Computed values

Within r2SCAN, triclinic Ba1 Li2 S3 Se1 Si1 [P1, triclinic] is found to have a cell volume per atom of 23 Å3/atom.

Within rVV10, triclinic C9 Fe3 O9 Te2 [P-1, triclinic] (at 0.5 GPa) is found to have a cell volume per atom of 16 Å3/atom. In the lab, C9 Fe3 O9 Te2 (P-1) at ambient pressure shows a volume of 17.23 Å³/atom (diffraction).

orthorhombic Ga1 O8 Pb4 Ta1 [Cmmm, orthorhombic] (at 2 GPa) was studied in PBEsol, where its cell volume per atom equals 14 Å3/atom.

Within r2SCAN, cubic BaSi2 (at 1.5 GPa) is found to have a cell volume per atom of 25 Å3/atom. As measured, BaSi2 (P-3m1) at ambient pressure has a volume of 25.20 Å³/atom (diffraction).

Ta2Sn3Se10 [P-3m1] was studied in r2SCAN+D3(BJ), where its cell volume per atom equals 25 Å3/atom.

cubic B6 Ca1 [Pm-3m, cubic] was studied in revPBE0, where its cell volume per atom equals 10 Å3/atom. In the lab, it shows a volume of 10.17 Å³/atom (diffraction).

Na3SbF6 [R3] was studied in HSE06, where its cell volume per atom equals 15 Å3/atom.

Within SevenNet-l3i5 (machine-learned potential), orthorhombic In1 Ti7 [Cmmm, orthorhombic] (at 3 GPa) is found to have a cell volume per atom of 17 Å3/atom.